GaAl3As3Bi (space group R3m) was studied in r2SCAN, where its volume equals 25.0 Å³ per atom.
ordered Zn0.5Cd0.5Te (space group P-4m2) was studied in PBEsol, where its volume equals 31.1 Å³ per atom.
Within MACE-MPA-0 (machine-learned potential), Sc2InN3 (space group Pmmm) is found to have a volume of 12.0 Å³ per atom.
MoSi6W2 (space group C2/m) was studied in PBE, where its volume equals 13.6 Å³ per atom.
Within r2SCAN, K4SeS (space group P4/mmm) is found to have a volume of 35.8 Å³ per atom.
Within EAM (force field), Ti2TaW3 (space group P3m1) is found to have a volume of 16.9 Å³ per atom.
CN3Zr4 (space group Pm-3m) was studied in PET-OMAD-S (machine-learned potential), where its volume equals 12.0 Å³ per atom.
HfO8SiSn2 (space group Pmmm) was studied in MACE-MPA-0 (machine-learned potential), where its volume equals 11.6 Å³ per atom.
ordered Si2.5Ge0.5N4 (space group Pm) was studied in PBEsol, where its volume equals 10.8 Å³ per atom.
Al4Sr (space group I4/mmm) was studied in PBE, where its volume equals 22.4 Å³ per atom.
Al2CoNi (space group Cmcm) was studied in EAM (force field), where its volume equals 11.5 Å³ per atom.
Within PBEsol, PdSn4 (space group Ccce) is found to have a volume of 23.6 Å³ per atom. In the lab, it shows a volume of 23.55 Å³/atom (diffraction).
Within PBEsol, Al2InP3 (space group Imm2) is found to have a volume of 21.9 Å³ per atom.
Within PBEsol, Li2MgPb (space group P6_3/mmc) is found to have a volume of 22.1 Å³ per atom. In experiments on Li2MgPb (Fm-3m), the volume is 19.49 Å³/atom (diffraction).
Ga3O6Sc (space group R3) was studied in r2SCAN, where its volume equals 10.2 Å³ per atom.
N8NbO8SbTa6 (space group P1) was studied in PBE, where its volume equals 13.8 Å³ per atom.
Within PET-OMat-S (machine-learned potential), CHf (space group Immm) is found to have a volume of 12.5 Å³ per atom.
CdCl3IRb2 (space group Immm) was studied in PBEsol, where its volume equals 35.3 Å³ per atom.
Within MACE-MPA-0 (machine-learned potential), CdP2Sn (space group R3m) is found to have a volume of 26.5 Å³ per atom.
FeSi-type GeRu was studied in PBE, where its volume equals 14.8 Å³ per atom.
InGaAl2N4 (space group I-4) was studied in SevenNet-l3i5 (machine-learned potential), where its volume equals 12.1 Å³ per atom.
Within r2SCAN, rutile HfO2 (space group P42/mnm) is found to have a volume of 12.6 Å³ per atom. Measurements on HfO2 (P21/c) find a volume of 11.53 Å³/atom (diffraction).
AlN (space group P-6m2) was studied in rVV10, where its volume equals 12.9 Å³ per atom. Experimentally, AlN (P63mc) has a volume of 10.43 Å³/atom (diffraction).
Within LDA, α-Ge is found to have a volume of 22.8 Å³ per atom. In the lab, it shows a volume of 22.64 Å³/atom (298 K, diffraction).
Within PET-OMat-S (machine-learned potential), Ti5VC6 (space group C2/m) is found to have a volume of 10.0 Å³ per atom.
Within PBE, NiSSe (space group P2_1/c) is found to have a volume of 16.5 Å³ per atom.
Within PBEsol, AgCuS (space group Cmcm) is found to have a volume of 17.6 Å³ per atom. Experiment gives AgCuS (Cmcm) a volume of 18.00 Å³/atom (diffraction).
Within PBEsol, CuInTe2 (space group I-42d) is found to have a volume of 29.4 Å³ per atom. In experiments on CuInTe2 (I-42d), the volume is 29.33 Å³/atom (diffraction).
Within LDA, ordered Ta0.5Nb0.5Sb (space group Imm2) is found to have a volume of 20.4 Å³ per atom.
Within PET-MAD-S 1.6 (machine-learned potential), Rh (space group Fm-3m) is found to have a volume of 13.8 Å³ per atom. Experiment gives Rh (Fm-3m) a volume of 13.75 Å³/atom (diffraction).
Within SevenNet-0+D3(BJ) (machine-learned potential), Al2MgS4 (space group R-3m) is found to have a volume of 20.3 Å³ per atom. Experimentally, Al2MgS4 (Pnma) has a volume of 19.10 Å³/atom (diffraction).
Within MACE-MPA-0+D3(BJ) (machine-learned potential), AlGaIn2N6Sc2 (space group Pm) is found to have a volume of 10.9 Å³ per atom.